| compound | space group | case | measured | theory | remark | result |
|---|---|---|---|---|---|---|
| Ta2Se3 | P2_1/m, No. 11 | (010) in-plane biaxial strain of -3% | - | r2SCAN-L | - | volume per atom 19.8 Å^3/atom |
| In2CoNiSb2 | R3m | -0.5% biaxial strain in the (10-10) plane | - | r²SCAN | - | mean density of states in a window of roughly ±0.2 eV centred on EF 0.297 states/eV per atom; strain energy 0.492 meV per atom; mean biaxial stress (tension positive) -0.805 GPa |
| AgCuAl2Te4 | I-42m | - | - | PBEsol | - | enthalpy of formation -0.28 eV atom⁻¹ |
| AlAsSiS | P3m1, No. 156 | - | - | rev-vdW-DF2 | - | wavenumber of the lowest-lying optical phonon at the Brillouin zone centre (negative if imaginary) 79.54 cm⁻¹; average lattice thermal conductivity at 300 K 25.37 W m⁻¹ K⁻¹; κ_lat ⊥ c at 300 K 36.67 W m⁻¹ K⁻¹; κL,c(300 K) 2.754 W m⁻¹ K⁻¹; Tr(κL)/3 at 300 K with zero isotopic mass variance 25.61 W m⁻¹ K⁻¹ |
| InSc2YN4 | Pmmm, No. 47 | (010) in-plane biaxial strain of +1.5% | - | r²SCAN | - | strain energy 6.107 meV per atom; mean biaxial stress (tension positive) 5.295 GPa |
| CaBr3 | P-1, No. 2 | - | - | r2SCAN+SOC | - | volume per atom 33.3 Å^3/atom |
| AlGa2InSb4 | Cm, No. 8 | - | - | r²SCAN | without LO-TO splitting | highest phonon wavenumber at q = 0 (without LO–TO splitting) 312 cm⁻¹ |
| In2GaPBi2 | P3m1, No. 156 | - | - | r²SCAN | - | density 6.495 g cm⁻³; avg. NN distance rNN 2.667 Å; unit cell dimension a 4.473 Å; lattice parameter c 11.04 Å; average distance from the Bi site to its 4 nearest neighbors 2.801 Å |
| InGaAsBi | P-4m2, No. 115 | - | - | PBEsol | - | wavenumber of the lowest-lying optical phonon at the Brillouin zone centre (negative if imaginary) 24.29 cm⁻¹ |
| Al2Tl2SSe3 | P3m1 | -3% biaxial strain in the (0001) plane, other dimensions held | - | r²SCAN | - | avg. NN distance rNN 2.674 Å; shortest Se nearest-neighbour distance 2.520 Å; longest Se–X distance (X = first-shell neighbor) 2.531 Å |
| ReRb2CsO4 | I-4, No. 82 | - | - | HSE06 | - | computed Eg (direct) 3.384 eV |
| Pt4Ti4Si3Ge | P-43m, No. 215 | - | - | PET-OMAD-S (machine-learned potential) | - | polycrystalline transverse sound velocity 2.670 km s⁻¹; Debye temperature from elastic wave velocities 348.1 K |
| Al4InP4As | R3m, No. 160 | - | - | MACE-MPA-0 (machine-learned potential) | - | enthalpy of formation -0.50 eV atom⁻¹ |
| Au2P2Se3S | P1, No. 1 | - | - | HISS | doubtful | computed band gap 0.43 eV |
| MgGeO2 | P6_3mc, No. 186 | - | - | r²SCAN | doubtful: it includes the strain energy of another functional's geometry | enthalpy of formation -1.70 eV atom⁻¹ |
| AlAuZr | Cmcm, No. 63 | - | - | r²SCAN | - | volume per atom 18.4 Å^3/atom |
| ZnMgTe2 | P-4m2, No. 115 | - | - | LDA | - | volume per atom 29.4 Å^3/atom |
| SnAu2Cu3 | C2/m, No. 12 | - | - | PET-OMAD-S (machine-learned potential) | - | wavenumber of the lowest-lying optical phonon at the Brillouin zone centre (negative if imaginary) 72.47 cm⁻¹ |
| Al4PAs2Sb | R3m, No. 160 | - | - | PET-OMAD-S (machine-learned potential) | - | volume per atom 23.6 Å^3/atom |
| PdPt | P-6m2, No. 187 | - | - | HSE06 | - | mean density of states in a window of roughly ±0.2 eV centred on EF 1.230 states/eV per atom; average Fermi velocity 4.004 10⁵ m/s |
| Na2PbGeS4 | I-42m | - | - | PBEsol | doubtful | CBM effective mass 0.47 m0 |
| In2Ga2SbAs3 | P3m1 | - | - | PET-OMat-S (machine-learned potential) | - | incompressibility 49 GPa |
| WFe2Ni | P4/mmm | - | - | r²SCAN | - | enthalpy of formation 0.19 eV atom⁻¹ |
| GaTaMnC | P-3m1, No. 164 | - | - | r²SCAN | without LO-TO splitting | highest phonon wavenumber at q = 0 (without LO–TO splitting) 694 cm⁻¹ |
| Ni5Mn | Cmmm, No. 65 | - | - | MACE-MPA-0 (machine-learned potential) | - | incompressibility 184 GPa |
| In2Al4P3Sb3 | P3m1 | -1% biaxial strain in the (11-20) plane | - | PBEsol | - | computed band gap 0.00 eV |
| titanium(II) sulfide | P-6m2, No. 187 | - | - | PBEsol | without LO-TO splitting | highest phonon wavenumber at q = 0 (without LO–TO splitting) 388 cm⁻¹ |
| orthorhombic tungsten monophosphide | - | (001) in-plane biaxial strain of +1.5% | unstrained WP (Pnma): volume 14.39 Å³/atom (diffraction) | PET-OMAD-S (machine-learned potential) | - | volume per atom 14.5 Å^3/atom |
| TaWMo2 | Cmmm | - | - | optB86b-vdW | doubtful: it includes the strain energy of another functional's geometry | enthalpy of formation -0.07 eV atom⁻¹ |
| InCdRbBr6 | P312, No. 149 | - | - | r2SCAN+D3(BJ)-ATM | - | enthalpy of formation -1.43 eV atom⁻¹ |
| rhombohedral BFO | - | (10-10) in-plane biaxial strain of +2% | BiFeO3 (perovskite): saturation moment per atom 0.01 μB (in a saturating field, 5 K, weak ferromagnetism of canted antiferromagnet, epitaxial film, SQUID magnetometry) | r²SCAN | - | net magnetization 0.00 μB per atom |
| In3BP3As | Cm, No. 8 | - | - | HSE06 | - | computed Eg (direct) 0.710 eV |